{"compound": "monoclinic nickel platinum silicide (NiPt3Si4)", "space_group": "#6", "system": "(100) plane strained biaxially by +1%", "method": "PBE", "density of states within about 0.2 eV of the Fermi level [states/eV per atom]": 0.294, "energy relative to the unstrained cell [meV/atom]": 2.581, "mean in-plane stress, positive in tension [GPa]": 2.802}
{"compound": "trigonal hafnium titanium aluminum carbide (Hf3TiAl2C2)", "space_group": "#156", "system": "(10-10) plane strained biaxially by -1.5%", "method": "r2SCAN", "density of states within about 0.2 eV of the Fermi level [states/eV per atom]": 0.299, "mean in-plane stress, positive in tension [GPa]": -5.342}
{"compound": "orthorhombic tungsten tantalum silicide (WTaSi2)", "space_group": "#26", "method": "LDA", "density of states within about 0.2 eV of the Fermi level [states/eV per atom]": 0.616}
{"compound": "orthorhombic intermetallic TiNbCu4", "space_group": "#38", "system": "(001) plane strained biaxially by +0.5%", "method": "r2SCAN", "density of states within about 0.2 eV of the Fermi level [states/eV per atom]": 0.534, "energy relative to the unstrained cell [meV/atom]": 0.261, "mean in-plane stress, positive in tension [GPa]": 0.936}
{"compound": "trigonal titanium disulphide (TiS2)", "space_group": "#164", "method": "r2SCAN", "density of states within about 0.2 eV of the Fermi level [states/eV per atom]": 0.101}
{"compound": "hexagonal hafnium osmium silicide (HfOsSi)", "space_group": "#189", "system": "-1.2% uniaxial strain parallel to [11-20]", "method": "r2SCAN", "remark": "doubtful: the average over energy may be far from the value at the Fermi level itself, and can even change the other way", "density of states within about 0.2 eV of the Fermi level [states/eV per atom]": 0.404}
{"compound": "Mn3SnC", "space_group": "Pm-3m", "system": "+1% biaxial strain in the (001) plane", "method": "PBE", "density of states within about 0.2 eV of the Fermi level [states/eV per atom]": 0.819, "spin polarisation near the Fermi level [%]": -34.15, "largest spin moment on one atom [μB]": 1.181, "energy relative to the unstrained cell [meV/atom]": 3.224, "mean in-plane stress, positive in tension [GPa]": 4.347, "experiment": "unstrained Mn3SnC (cubic antiperovskite, Pm-3m): ordered moment = 2.5 μB (for Mn, 6 K, neutron powder diffraction)"}
{"compound": "trigonal tin copper oxide (SnCu3O4)", "space_group": "#156", "method": "PBEsol", "density of states within about 0.2 eV of the Fermi level [states/eV per atom]": 0.877}